compound	space group	case	theory	remark	result	observed
Ba5Ti4CrO15	Cmmm	-	PBE+U	-	calculated lowest unoccupied minus highest occupied band energy on the Brillouin-zone sampling grid (can exceed the band gap, 0 if smaller than 0.1 eV) 0.00 eV	-
SiO2	P6_222	+1% (10-10) biaxial strain	MACE-MPA-0 (machine-learned potential)	-	atomic volume 14.1 Å³/atom	unstrained SiO2 (P6222): volume = 13.23 Å³/atom (diffraction)
HfVTi2O8	Cmmm	+0.8% axial strain in the [100] direction	vdW-DF-C09	doubtful	DOS near EF (about ±0.4 eV) 0.274 states/eV per atom; spin polarization P close to the Fermi level 90.49 %	-
CaAl2ZrO6	R32	-	GLLB-SC	-	CBM effective mass 1.89 m_0	-